{"compound": "BiCaBaF", "space_group": "P4/nmm", "method": "SOGGA", "average volume per atom [Å3/atom]": 29.2}
{"compound": "Ba2InP2", "space_group": "Cmc21", "system": "+1% biaxial strain in the (001) plane", "method": "SevenNet-0 (machine-learned potential)", "remark": "doubtful: it relaxed to a cell whose proportions differ from the given one's by over 8%", "average volume per atom [Å3/atom]": 32.5}
{"compound": "PdPtFe6", "space_group": "Fm-3m", "method": "PET-OMat-S (machine-learned potential)", "average volume per atom [Å3/atom]": 13.0}
{"compound": "zirconium trisulfide", "space_group": "Cmcm", "system": "under uniaxial strain of +1% in the [001] direction", "method": "HSE06+D3", "average volume per atom [Å3/atom]": 21.6}
{"compound": "cesium hexafluoroscandate", "space_group": "Fm-3m", "method": "HSE", "average volume per atom [Å3/atom]": 22.8}
{"compound": "Hg4ZnMgS2Se4", "space_group": "Cm", "method": "GGA-PBEsol", "average volume per atom [Å3/atom]": 26.0}
{"compound": "Zn3SeTe2", "space_group": "I-4m2", "method": "r²SCAN", "average volume per atom [Å3/atom]": 26.3}
{"compound": "γ′-tetracobalt nitride", "system": "pressurized to 16 GPa", "method": "WC", "average volume per atom [Å3/atom]": 9.5}
{"compound": "Cu2SiTe3", "space_group": "Imm2", "system": "pressurized to 2 GPa", "method": "PET-OMat-S (machine-learned potential)", "average volume per atom [Å3/atom]": 25.7}
{"compound": "lanthanum yttrium oxide", "space_group": "R-3", "system": "R-3 ordered phase, 50% dissimilar pairs", "method": "r²SCAN", "average volume per atom [Å3/atom]": 16.0}
{"compound": "WNbTi2C3", "space_group": "Cm", "method": "PET-MAD-S 1.6 (machine-learned potential)", "average volume per atom [Å3/atom]": 11.6}
{"compound": "NbBaS3", "space_group": "Pm-3m", "method": "AM05", "average volume per atom [Å3/atom]": 22.7}
{"compound": "HfCdF6", "space_group": "P4/mmm", "system": "P4/mmm ordered phase, 67% dissimilar pairs", "method": "PET-OMAD-S (machine-learned potential)", "average volume per atom [Å3/atom]": 18.9}
{"compound": "MgSb2O6", "space_group": "P-421m", "method": "GGA-PBEsol", "average volume per atom [Å3/atom]": 11.7, "lab value": "MgSb2O6 (P42/mnm): volume = 10.97 Å³/atom (diffraction)"}
{"compound": "tungsten digermanide", "space_group": "I4/mmm", "method": "GGA-PBEsol", "average volume per atom [Å3/atom]": 14.9}
{"compound": "AlIn2NAs2", "space_group": "Imm2", "method": "PET-OMat-S (machine-learned potential)", "average volume per atom [Å3/atom]": 21.9}
{"compound": "Al4CO4", "space_group": "Cmc21", "system": "-1% biaxial strain in the (001) plane", "method": "HSE", "average volume per atom [Å3/atom]": 12.2, "lab value": "unstrained Al4CO4 (Cmc21): volume = 12.46 Å³/atom (diffraction)"}
{"compound": "IrSbTe", "space_group": "Pmn21", "method": "MACE-MPA-0 (machine-learned potential)", "average volume per atom [Å3/atom]": 23.5}
{"compound": "Ir2FeCr", "space_group": "Pmmm", "system": "under biaxial strain of +1% in the (001) plane", "method": "LDA", "average volume per atom [Å3/atom]": 12.5}
{"compound": "InFe6Sb", "space_group": "P4/mmm", "system": "under biaxial strain of +1.2% in the (001) plane", "method": "HSE", "remark": "doubtful", "average volume per atom [Å3/atom]": 14.8}
{"compound": "C6FI2N3O6", "space_group": "C2", "system": "under uniaxial strain of -1% in the [001] direction", "method": "rVV10", "average volume per atom [Å3/atom]": 15.8}
{"compound": "CsCl-type neptunium monoselenide", "method": "MS1", "average volume per atom [Å3/atom]": 21.6}
{"compound": "Al5Ga3P7As", "space_group": "R3m", "system": "under biaxial strain of +1.5% in the (0001) plane", "method": "GFN1-xTB (tight binding)", "average volume per atom [Å3/atom]": 22.3}
{"compound": "Nb4CN3", "space_group": "Cmmm", "method": "MS0", "average volume per atom [Å3/atom]": 10.8}
{"compound": "Hf7Si", "space_group": "I4/mmm", "method": "LDA", "average volume per atom [Å3/atom]": 19.7}
{"compound": "SnPb3Mg2S6", "space_group": "P3m1", "method": "GGA-PBEsol", "average volume per atom [Å3/atom]": 22.6}
{"compound": "Sn4Cu3Au", "space_group": "C2/m", "system": "under biaxial strain of -2.4% in the (100) plane", "method": "PET-MAD-S 1.6 (machine-learned potential)", "average volume per atom [Å3/atom]": 19.2}
{"compound": "Hg2MgPb3Te6", "space_group": "Cmmm", "system": "pressurized to 2 GPa", "method": "MACE-MPA-0 (machine-learned potential)", "average volume per atom [Å3/atom]": 30.8}
{"compound": "Ir3UB2", "space_group": "P6/mmm", "system": "under uniaxial strain of +1.5% in the [0001] direction", "method": "PET-OMat-S (machine-learned potential)", "average volume per atom [Å3/atom]": 13.7, "lab value": "unstrained Ir3UB2 (P6/mmm): volume = 13.24 Å³/atom (diffraction)"}
{"compound": "Hf3V3GeSi2", "space_group": "P-62m", "method": "r²SCAN", "average volume per atom [Å3/atom]": 16.7}
{"compound": "Cr4NiGaC2", "space_group": "P-6m2", "system": "+1.5% uniaxial strain along [11-20]", "method": "PET-OMat-S (machine-learned potential)", "average volume per atom [Å3/atom]": 10.8}
{"compound": "C16H48Ge4In2P2", "space_group": "P-1", "method": "rVV10", "average volume per atom [Å3/atom]": 10.2}